Cd₂BeSe₃ (P3m1, trigonal) by DFT-PBEsol (remark: without LO-TO splitting) -> highest optical phonon frequency at Γ 538 cm-1
MgSc3Mn2 (P4/mmm), on the lattice of MgSc3Ru2 by DFT-PBEsol (remark: without LO-TO splitting) -> highest optical phonon frequency at Γ 254 cm-1
Ba2SnBiO6 (Fm-3m) by DFT-PBEsol (remark: without LO-TO splitting) -> highest optical phonon frequency at Γ 653 cm-1
InSnBi (F-43m) by PET-OMat-S (machine-learned potential) (remark: without LO-TO splitting) -> highest optical phonon frequency at Γ 95 cm-1
SrCa3S4 (P4/mmm) by BEEF-vdW (remark: without LO-TO splitting) -> highest optical phonon frequency at Γ 281 cm-1
V₂Ti (Fd-3m, cubic) by DFT-HSE06 (remark: without LO-TO splitting) -> highest optical phonon frequency at Γ 236 cm-1
TiZrHfN₃ (P3m1, trigonal) by DFT-PBEsol (remark: without LO-TO splitting) -> highest optical phonon frequency at Γ 559 cm-1
ordered LiNbSe₁.₅S₀.₅ (P3m1, trigonal) by DFT-r2SCAN (remark: without LO-TO splitting) -> highest optical phonon frequency at Γ 416 cm-1
Zn₂AuHf (F-43m, cubic) by DFT-PBEsol (remark: without LO-TO splitting) -> highest optical phonon frequency at Γ 164 cm-1
LaMgAuAg (R3m) by MACE-MPA-0 (machine-learned potential) (remark: without LO-TO splitting) -> highest optical phonon frequency at Γ 213 cm-1
Li2HgSnTe4 (I-42m) by DFT-r2SCAN (remark: without LO-TO splitting) -> highest optical phonon frequency at Γ 328 cm-1
InNi₃ (Pm-3m, cubic), uniaxially strained by -2.4% along [001] by DFT-HSE06 (remark: without LO-TO splitting) -> highest optical phonon frequency at Γ 257 cm-1
ordered Mg₀.₂₅Cd₀.₂₅Zn₀.₅Se (P-42m, tetragonal) by DFT-r2SCAN (remark: without LO-TO splitting) -> highest optical phonon frequency at Γ 298 cm-1
ZnAg₂Br₄ (I-4, tetragonal) by DFT (LDA) (remark: without LO-TO splitting) -> highest optical phonon frequency at Γ 226 cm-1
magnesium selenate (I-4, tetragonal) by PET-OMAD-S (machine-learned potential) (remark: without LO-TO splitting) -> highest optical phonon frequency at Γ 890 cm-1
ZnNa₂KH₅ (Immm, orthorhombic), -0.5% biaxial strain parallel to (001) by DFT-r2SCAN (remark: without LO-TO splitting) -> highest optical phonon frequency at Γ 1291 cm-1
SrCdWMoO8 (I-4) by DFT-HSE06 (remark: without LO-TO splitting) -> highest optical phonon frequency at Γ 938 cm-1
Cs6Te2SeS (P3), on the lattice of Fr6Te2SeS by DFT-r2SCAN (remark: without LO-TO splitting) -> highest optical phonon frequency at Γ 364 cm-1
CGe₂Si₅ (I-42m, tetragonal), [110]–[001] shear strain: +0.75% by PET-OMat-S+D3(BJ) (machine-learned potential) (remark: without LO-TO splitting) -> highest optical phonon frequency at Γ 674 cm-1
SnPdZr (F-43m, cubic), +2% biaxial strain parallel to (111) by DFT-PBEsol (remark: without LO-TO splitting) -> highest optical phonon frequency at Γ 200 cm-1
Mg2NbIn (P4/mmm) by DFT-HSE06 (remark: without LO-TO splitting) -> highest optical phonon frequency at Γ 302 cm-1
ordered Zr₀.₅Ti₀.₅O₂ (Pc, monoclinic), keeping the HfZrO₄ lattice by PET-OMat-S (machine-learned potential) (remark: without LO-TO splitting) -> highest optical phonon frequency at Γ 713 cm-1; vs experiment: unstrained Zr0.5Ti0.5O2 (zirconium titanate, Zr/Ti disordered, Pbcn): highest zone-centre phonon = 790 cm⁻¹ (powder, Raman spectroscopy)
PbZr₃Ba₄O₁₂ (Im-3m, cubic), uniaxially strained by +1.6% along [111] by DFT-PBEsol (remark: without LO-TO splitting) -> highest optical phonon frequency at Γ 750 cm-1
lithium peroxide (P4₂/mnm, tetragonal), +1.6% strain along [100], no Poisson relaxation by DFT-PBEsol (remark: without LO-TO splitting) -> highest optical phonon frequency at Γ 877 cm-1; vs experiment: unstrained LiO (P63/mmc): highest zone-centre phonon = 790 cm⁻¹ (powder, Raman)